First-principles data

BiCHf2(11-20) surface [P63/mmc], 8.5 Å film by GGA-PBEsol (remark: doubtful) => electronic density of states near the Fermi level (within about 0.2 eV) 0.505 states/eV per atom
Co2CrIr [Cmcm], Mn_{Co}, 1 in 16 by GGA-PBEsol => lattice parameter a 5.084 angstrom, cell length b 8.787 angstrom, unit cell dimension c 4.019 angstrom, average bond length at the dopant site (12 nearest neighbors) 2.503 angstrom, change in average atomic volume -0.098 %
Ca4InZn3 [I4/mmm], neutral V_{Zn} (site 2 of 2), 32-atom cell by DFT-LDA => electronic density of states near the Fermi level (within about 0.4 eV) 0.687 states/eV per atom
PdSe2 [Pa-3], (010) surface, 15.0 Å film by GGA-PBEsol => electron work function 4.90 eV [measured: PdSe2 (puckered pentagonal layered, Pbca): work function 4.88 eV (film, 20 layers, Kelvin probe force microscopy)]
cubic CaSiO3 perovskite [Pm-3m], V substituting for Si, 1 in 8 by PBEsol+DMFT => largest screened d-shell local moment in the paramagnetic phase 0.997 μ_B, max. instantaneous d moment 1.555 μ_B
TaIrSi [F-43m] by r²SCAN => lattice parameter a 5.917 angstrom
Co6FeMn5(010) surface [Cmmm], 11.9 Å film by GGA-PBEsol => electron work function 4.81 eV
Pt12W [Im-3] by MACE-MPA-0 (machine-learned potential) => VRH shear modulus G 59.06 GPa, aggregate Young's modulus Y (VRH) 161.8 GPa, stiffness matrix element C11 286.6 GPa, stiffness matrix element C12 167.6 GPa, stiffness matrix element C44 58.75 GPa, νH 0.370
Mn5B3 [Fmmm], neutral B vacancy (10-fold site), 32-atom cell, Mn-rich by BEEF-vdW (remark: doubtful: it includes the strain energy of another functional's geometry) => energy of formation 1.63 eV
CdPb2SnTe4(11-20) surface [R3m], 6.7 Å film by r²SCAN => calculated energy gap 0.47 eV
Ca4Cd3CuO8 [I4/mmm] by MACE-MPA-0 (machine-learned potential) => maximum zone-centre vibrational frequency of the computational cell 649.6 cm^-1
MnSbTe [P21/c], (001) surface, 11.8 Å film by r²SCAN (remark: doubtful) => electron work function 4.54 eV
Al3Nb2Pd [P63/mmc] by r²SCAN => E_form -0.65 eV atom⁻¹
barite (BaO4S), (001) surface, 7.1 Å film by GGA-PBEsol => electron affinity (EA) 1.39 eV
AgBaLaS3 [C2/m], neutral La_{Ag}, 36-atom cell, from the pure elements by SevenNet-l3i5 (machine-learned potential) => energy of formation -3.12 eV
MoO6Sn2(001) surface [P42/mnm], 9.7 Å film by HSE => calculated lowest direct band-gap energy E_dir 2.581 eV, highest spin moment of any atom 0.000 μ_B